compound  space group  system  lab value  functional  volume [Å³ per atom]
CdSc2O4  Fd-3m, no. 227  -  -  DFT (LDA)  12.6
yttrium dialuminide  P6/mmm, no. 191  +2% (0001) biaxial strain  -  DFT-PBEsol  20.9
LaYTl2S4  P2/m, no. 10  +1.6% (001) biaxial strain  -  DFT-r2SCAN  28.3
Pd3PtAg4  C222  -  -  EAM (force field)  15.5
KInMo2O8  P-3m1, no. 164  -  KInMo2O8 (Pnma): volume = 15.81 Å³/atom (diffraction)  DFT-HSE06  18.2
BaIr2Cu  R3m  -1.2% biaxial strain in the (0001) plane  -  r2SCAN+SOC  22.3
KMg4Sb3  R-3m  +3% biaxial strain in the (0001) plane  -  optB88-vdW  31.7
delafossite silver indium oxide  R-3m, no. 166  +1.2% axial strain in the [1-100] direction  unstrained AgInO2 (R-3m): volume = 14.63 Å³/atom (diffraction)  DFT (LDA)  14.4